DFT results

crystal; symmetry; system; theory; remark; result; lab value
L21 Co₂MnSi; -; Ga atom occupying a Si lattice site, on 1 of 8 sublattice sites; DFT-r2SCAN; -; "a 5.595 Å; average distance from the impurity site to the 8 nearest atoms 2.468 Å; ΔV/V (per-atom volumes) 0.513 %"; -
SnGe₁₄Si; R3m, #160; neutral H at an interstitial site, 48-atom supercell, elemental reference states; DFT-r2SCAN; -; formation enthalpy 1.57 eV; -
GaPbIO6; P312; -; MACE-MPA-0 (machine-learned potential); -; mean atomic volume 14.6 Å³/atom; -
Al₂Ti₄HfC₃; R3̄m, #166; neutral Al-on-C antisite defect (next to 6 Ti), 40-atom supercell, elemental reference states; SevenNet-0 (machine-learned potential); -; formation enthalpy 5.12 eV; -
dihafnium sulfide; P6₃/mmc, #194; Ga atom occupying a Hf lattice site, on 1 of 16 sublattice sites; DFT-HSE06; -; density of states within about 0.4 eV of the Fermi energy 0.282 states/eV per atom; -
BiMg₅(101̄0) surface; P6̄2m, #189; 19.2 Å thick; PET-OMat-S (machine-learned potential); -; surface energy per unit area 0.60 J m-2; -
TaMoAs2; P-3m1; (10-10) surface, 8.6 Å film; DFT-r2SCAN; -; "⟨d_NN⟩ 2.494 Å; height difference between the highest and lowest nuclei in the film 7.885 Å; smallest interatomic separation 2.406 Å"; -
Ga₄PtRu₂; I4/mmm, #139; Ir atom occupying a Pt lattice site, on 1 of 4 sublattice sites; DFT-PBEsol; -; ΔE_sub 0.09 eV; -
W₃Se₅Te; Cm, #8; -; GFN1-xTB (tight binding); doubtful: it relaxed to a cell whose proportions differ from the given one's by over 8%; calculated band gap 0.44 eV; -
VTiC(100) surface; I4̄m2, #119; 6.2 Å thick; r²SCAN+rVV10; -; electron work function 3.85 eV; -
InAg₂ScO₄; P3̄m1, #164; -; DFT (LDA); doubtful: it includes the strain energy of another functional's geometry; E_form -1.95 eV per atom; -
ZrCaLi₂As₄; P4mm, #99; neutral vacant Zr site, supercell size: 32 atoms; optB88-vdW; -; density of states within about 0.4 eV of the Fermi energy 0.436 states/eV per atom; -
Cu₂AuSbS₄; Fmm2, #42; -; DFT-r2SCAN; -; mean atomic volume 20.6 Å³/atom; -
Al₃Ru₆NbTi₂; C2/m, #12; neutral vacant Ru site (next to 4 Al, 1 Nb and 3 Ti), supercell size: 24 atoms; optB88-vdW; -; density of states within about 0.4 eV of the Fermi energy 0.621 states/eV per atom; -
Pt₂Te₃; C2/m, #12; W atom occupying a Pt lattice site (next to 3 Pt and 3 Te), on 1 of 12 sublattice sites; rVV10; -; density of states within about 0.4 eV of the Fermi energy 0.397 states/eV per atom; -
RuZr₅; C2/m, #12; -; DFT-PBEsol; -; "density of states within about 0.2 eV of the Fermi energy 1.188 states/eV per atom; polycrystalline shear modulus in the Voigt-Reuss-Hill approximation 47.07 GPa; Hill-averaged Young's modulus 123.9 GPa; ν_VRH 0.316; polycrystalline P-wave velocity 4.799 km s⁻¹; aggregate shear-wave velocity V_S 2.490 km s⁻¹"; -
CaSrS₂O₈; P3̄m1, #164; N atom occupying an O lattice site (1-fold site), on 1 of 24 sublattice sites; MS1; doubtful: it includes the strain energy of another functional's geometry; ΔE_sub 5.30 eV; -
W2AgCuAl8; P312; Zr substituting for W (next to 9 Al and 3 Cu), 1 in 6; DFT-HSE06; -; ΔE_sub -0.57 eV; -
Ga₂Ti; -; (001) film, approx. thickness 12 Å, In instead of the outermost Ga; DFT (LDA); -; density of states within about 0.2 eV of the Fermi energy 0.457 states/eV per atom; -
Ru2IrSi3; P4/mmm; neutral Ru vacancy, 24-atom cell, from the pure elements; DFT (LDA); doubtful: it includes the strain energy of another functional's geometry; formation enthalpy 1.67 eV; -
CrMnAl; I4mm; V substituting for Cr, 1 in 9; DFT-HSE06; -; ΔE_sub -1.63 eV; -
Zn₂Ag₈SrBa; P6̄m2, #187; -; DFT-HSE06; -; calculated band gap 0.00 eV; -
BiK₂Rb; P6̄m2, #187; -; GAM; doubtful: it includes the strain energy of another functional's geometry; E_form -0.18 eV per atom; -
Fe3RuCo2Ni2; Fmm2; -; DFT-HSE06; -; "density of states within about 0.4 eV of the Fermi energy 0.399 states/eV per atom; spin polarization ratio near the Fermi energy -42.72 %; largest local spin magnetic moment μ_spin 3.234 μ_B"; -
Rh3Cu; P-6m2; (11-20) surface, 6.7 Å film; DFT-HSE06; -; calculated band gap 0.00 eV; -
LaNiRhSn2; P4/nmm; neutral Rh-on-Ni antisite, 30-atom cell; DFT-HSE06; -; density of states within about 0.4 eV of the Fermi energy 0.394 states/eV per atom; -
hexagonal lanthana; -; -; HISS; -; mean atomic volume 16.3 Å³/atom; La2O3 (Ia-3): volume 18.62 Å³/atom (diffraction)
NbTiGe(101̄0) surface; P6̄2m, #189; 11.9 Å thick; WC; doubtful: it includes the strain energy of another functional's geometry; surface energy per unit area 2.45 J m-2; -
Ga₂AsSb; P2₁, #4; neutral vacant Ga site (next to 3 As, 2 Ga and 1 Sb), supercell size: 32 atoms; DFT-PBEsol; -; "mean outward relaxation of the nearest neighbours around the defect 0.011 Å; maximum change in position of a host atom 0.237 Å"; -
Sc6PdSi2; P-62m; (10-10) surface, 6.3 Å film; DFT-r2SCAN; -; density of states within about 0.2 eV of the Fermi energy 1.002 states/eV per atom; -
LuSbI₆; C2, #5; sheet, 2 monolayers; r²SCAN+D4; -; calculated band gap 2.86 eV; -
orthorhombic barium vanadium sulfide(110) surface; -; 11.5 Å thick; DFT-PBEsol; -; "density of states within about 0.2 eV of the Fermi energy 0.632 states/eV per atom; spin polarization ratio near the Fermi energy 73.85 %; largest local spin magnetic moment μ_spin 0.656 μ_B"; -